Computed values

At the PBE+rVV10L level, CeNiSi2 in Cmcm ((001) plane strained biaxially by -3%) shows a density of states within about 0.2 eV of the Fermi energy of 1.000 states/eV per atom.

At the PBEsol level, Ta3NbC4 in Cmmm shows a longest Nb–neighbour distance in the first coordination sphere of 2.231 Å.

At the PBEsol level, B2 HfPt shows an atomic volume of 17.9 Å³ per atom. When it is measured, the volume is 16.85 Å³/atom (diffraction).

At the revTPSS level, YSc2GaN4 in Cm (remark: doubtful) shows an electron band mass of 0.33 m_e.

According to r2SCAN+rVV10, a sheet of VSnS2Se2 has a total magnetic moment per atom of 0.17 Bohr magnetons per atom.

At the Vashishta (force field) level, α-quartz SiO2 in P3121 (-1% biaxial strain in the (0001) plane) shows an atomic volume of 12.4 Å³ per atom. When unstrained SiO2 (P3121) is measured, the volume is 12.62 Å³/atom (diffraction).

At the GFN1-xTB (tight binding) level, CSi11 in C2 (remark: doubtful) shows an electron band mass of 0.52 m_e.

According to PBE, Cd3PbSe4 in Pm-3m has an atomic volume of 25.3 Å³ per atom.

At the MACE-MPA-0 (machine-learned potential) level, hexagonal rubidium antimonide (-3% [1-100] uniaxial strain) (remark: without LO-TO splitting) shows a top zone-centre optical mode of 90 1/cm.

At the PBEsol level, ScGaN2 in Pmc2_1 shows an atomic volume of 12.7 Å³ per atom.

At the LDA level, MgZn4O5 in R3m shows an electron band mass of 0.17 m_e.

At the LDA level, HfZrO4 (HZO) in Cmmm (remark: doubtful: it includes the strain energy of another functional's geometry) shows an energy relative to the Pban phase of 59.03 meV per atom.

According to r²SCAN, Pb2ZrTiO6 (PZT 50/50) in Pmm2 (input geometry: Pmm2, No. 25) has an atomic volume of 13.8 Å³ per atom.

According to r²SCAN, MgSn2CdS4 in Cmmm (under an applied pressure of 8 GPa) has a cell parameter a of 7.685 Å, a unit cell dimension b of 10.79 Å, a c-axis length of 3.807 Å, a ρ of 5.287 g/cc, an average nearest-neighbor distance of 2.669 Å and a shortest Sn–neighbor distance in the first coordination shell of 2.698 Å.

At the PET-OMAD-S (machine-learned potential) level, Ge3Si in P3m1 shows a lowest zone-center optical phonon frequency (negative if imaginary) of 51.35 1/cm.

At the PBEsol level, SnMgGe2N4 in Cm (+1.2% biaxial strain in the (001) plane) shows an energy relative to the unstrained structure of 2.322 meV per atom and an average in-plane stress (tensile positive) of 2.447 GPa.

According to MACE-MPA-0 (machine-learned potential), BaTaO3 in Pm-3m has an isotropic shear modulus μ (Hill approximation) of 72.08 GPa, a VRH-averaged elastic modulus E of 188.4 GPa, a C11 of 297.0 GPa, a C12 of 95.18 GPa, a C44 of 57.40 GPa and a Poisson's ratio (Voigt–Reuss–Hill average) of 0.307.

At the PBEsol level, NiAs-type chromium antimonide in P6_3/mmc shows a cell parameter a of 3.945 Å, a c-axis length of 5.726 Å, a ρ of 7.476 g/cc, an average nearest-neighbor distance of 2.690 Å, a shortest Sb–neighbor distance in the first coordination shell of 2.690 Å and a longest Sb–neighbour distance in the first coordination sphere of 2.690 Å. Experimentally, it has a = 4.108, c = 5.44 Å (NiAs type, Cr-rich, alloy with 45.7 at.% Sb) and a density of 7.11 g/cm³.

At the LDA level, gamma titanium aluminide shows a density of states within about 0.2 eV of the Fermi energy of 0.854 states/eV per atom, an average Fermi velocity of 3.862 10⁵ m/s and an energy relative to the P-6m2 phase of -175.1 meV per atom.

According to PBEsol, TaSiC2 in P3m1 has a ρ of 7.949 g/cc, an average nearest-neighbor distance of 1.960 Å, a cell parameter a of 3.214 Å, a c-axis length of 10.88 Å and a mean bond length between the Ta site and its 4 nearest neighbours of 2.062 Å.

According to PET-OMAD-S (machine-learned potential), PbSnSSe in R3m (under an applied pressure of 3 GPa) has an atomic volume of 24.7 Å³ per atom.

At the HSEsol level, YLuAl2O6 in I-42m shows a calculated E_g^dir of 5.367 eV.

According to PET-OMat-S+D3(BJ) (machine-learned potential), In2Ga2Se3Te in P3m1 (applied [11-20]–[1-100] shear of +2.25%) has an energy relative to the unstrained structure of 0.900 meV per atom and a τ of 0.472 GPa.

At the PBE level, Bi2FeAlO6 in R3 (+3% [0001] uniaxial strain) (remark: doubtful) shows a hole conductivity effective mass (directional harmonic mean) of 5.479 m_e.